Calculated properties

| Crystal | Space group | System | Method | Remark | Result | measured |
|---|---|---|---|---|---|---|
| α-elemental tantalum | - | - | PBEsol | - | density of states within about 0.2 eV of the Fermi energy 1.305 states/eV per atom; average Fermi velocity 6.128 10⁵ m/s; G_Hill 70.37 GPa; isotropic Young's modulus in the Voigt–Reuss–Hill (VRH) scheme 189.8 GPa; C11 291.1 GPa; C12 168.5 GPa | shear modulus = 69 GPa (annealed), Young's modulus = 185.7 GPa (bcc, polycrystal, 298 K), C11 = 266.7 GPa (single crystal, 300 K), C12 = 161 GPa (bcc, single crystal, 298 K) |
| orthorhombic intermetallic TiTaCoAl | Pmmm, #47 | under +3.38% shear between [001] and [100] | PBEsol | - | density of states within about 0.2 eV of the Fermi energy 1.046 states/eV per atom; average Fermi velocity 3.374 10⁵ m/s | - |
| hexagonal Cu2OSe | P-6m2, #187 | - | PBE+U | - | density of states within about 0.2 eV of the Fermi energy 0.693 states/eV per atom; average Fermi velocity 2.850 10⁵ m/s | - |
| TiWO5 | Amm2 | +2.4% biaxial strain in the (001) plane | PBE | doubtful | density of states within about 0.2 eV of the Fermi energy 0.082 states/eV per atom | - |
| MoSi2-type CuHf2 | - | (001) biaxial strain, ε = -0.8% | r2SCAN+SOC | - | density of states within about 0.2 eV of the Fermi energy 0.453 states/eV per atom; average Fermi velocity 3.889 10⁵ m/s | - |
| Mn3WSb4 | P2/m | - | SCAN | - | density of states within about 0.2 eV of the Fermi energy 0.455 states/eV per atom; spin polarization near the Fermi level -9.61 %; largest single-site spin moment (m_max) 3.488 μB | - |
| cubic intermetallic NaAg2 | Fd-3m, #227 | at p = 2.5 GPa | PBEsol | - | density of states within about 0.2 eV of the Fermi energy 0.264 states/eV per atom; G_Hill 32.24 GPa; isotropic Young's modulus in the Voigt–Reuss–Hill (VRH) scheme 84.08 GPa; C11 102.6 GPa; C12 55.90 GPa; C44 40.00 GPa | - |
| tetragonal FeSrCO2 | P4/mmm, #123 | uniaxial strain ε = +0.75% along [001] | PBE | - | density of states within about 0.2 eV of the Fermi energy 0.344 states/eV per atom; spin polarization near the Fermi level 1.66 %; largest single-site spin moment (m_max) 2.084 μB; strain energy per atom 0.617 meV/atom; longitudinal stress in uniaxial tension (+) or compression (−) 2.310 GPa | - |
| hexagonal molybdenum mononitride | P63mc, #186 | - | PBE | - | density of states within about 0.2 eV of the Fermi energy 0.750 states/eV per atom; average Fermi velocity 3.622 10⁵ m/s; energy relative to the NiAs-type phase 243.2 meV/atom | - |
| cubic metallic silver | Fm-3m, #225 | - | PBE | - | density of states within about 0.2 eV of the Fermi energy 0.262 states/eV per atom; average Fermi velocity 14.24 10⁵ m/s; G_Hill 28.47 GPa; isotropic Young's modulus in the Voigt–Reuss–Hill (VRH) scheme 77.47 GPa; C11 112.6 GPa; C12 82.45 GPa | shear modulus = 28 GPa (approximate), Young's modulus = 82.7 GPa (293 K, isotropic aggregate), C11 = 124 GPa (single crystal, 300 K), C12 = 90 GPa (fcc, single crystal) |
| monoclinic intermetallic MgCd2 | C2/m, #12 | +2% equibiaxial strain in (001), other strain components zero | r2SCAN | - | density of states within about 0.2 eV of the Fermi energy 0.277 states/eV per atom | - |
| orthorhombic ruthenium lead sulfide RuPbS4 | Cmmm, #65 | - | PBEsol | - | density of states within about 0.2 eV of the Fermi energy 0.936 states/eV per atom | - |
| monoclinic CSi7 | Cm, #8 | (001) biaxial strain, ε = +0.75% | GFN1-xTB (tight binding) | - | density of states within about 0.2 eV of the Fermi energy 0.039 states/eV per atom; strain energy per atom 1.177 meV/atom; mean in-plane normal stress in the tension-positive convention 1.300 GPa | - |
| cubic intermetallic MnCoNiPb | F-43m, #216 | - | rVV10 | - | density of states within about 0.2 eV of the Fermi energy 0.846 states/eV per atom; average Fermi velocity 3.121 10⁵ m/s; spin polarization near the Fermi level -42.29 %; largest single-site spin moment (m_max) 3.503 μB | - |
| hexagonal ZrWSb2Cl2 | P-6m2, #187 | - | LDA | - | density of states within about 0.2 eV of the Fermi energy 0.480 states/eV per atom | - |
| cubic intermetallic CsBi2 | Fd-3m, #227 | - | r2SCAN+D3(BJ) | doubtful | density of states within about 0.2 eV of the Fermi energy 0.688 states/eV per atom | - |
| hexagonal intermetallic Cu2CdSn | P-6m2, #187 | (11-20) biaxial strain, ε = -1.2% | PBEsol | - | density of states within about 0.2 eV of the Fermi energy 0.433 states/eV per atom; average Fermi velocity 9.930 10⁵ m/s; mean in-plane normal stress in the tension-positive convention -0.849 GPa | - |
| tetragonal Hf4CN | I-4m2, #119 | (001) biaxial strain, ε = -1.5% | PBEsol | - | density of states within about 0.2 eV of the Fermi energy 0.372 states/eV per atom; mean in-plane normal stress in the tension-positive convention -7.032 GPa | - |
| Ni2GaAs | Pmc21 | - | PBE | - | density of states within about 0.2 eV of the Fermi energy 0.375 states/eV per atom | - |
| cubic tellurium | Pm-3m, #221 | under +3% shear between [110] and [001] | r2SCAN+D3(BJ) | doubtful: the differences between the cells may be largely numerical noise or rounding | density of states within about 0.2 eV of the Fermi energy 0.552 states/eV per atom | - |
| orthorhombic ZrSiH3 | Cmcm, #63 | - | PBEsol | - | density of states within about 0.2 eV of the Fermi energy 0.166 states/eV per atom | - |
| β′-RuNb | - | uniaxial strain ε = -1% along [110] | PBE | - | density of states within about 0.2 eV of the Fermi energy 1.156 states/eV per atom; average Fermi velocity 4.685 10⁵ m/s; strain energy per atom 0.829 meV/atom; longitudinal stress in uniaxial tension (+) or compression (−) -1.540 GPa | - |
| tetragonal strontium zirconium ruthenium oxide Sr2ZrRuO6 | I4/m, #87 | - | LDA | - | density of states within about 0.2 eV of the Fermi energy 0.301 states/eV per atom; spin polarization near the Fermi level -76.03 %; largest single-site spin moment (m_max) 1.312 μB | - |
| trigonal Cd2SbBr | P3m1, #156 | same cell size and shape as Cd2AsBr | LDA | - | density of states within about 0.2 eV of the Fermi energy 0.172 states/eV per atom | - |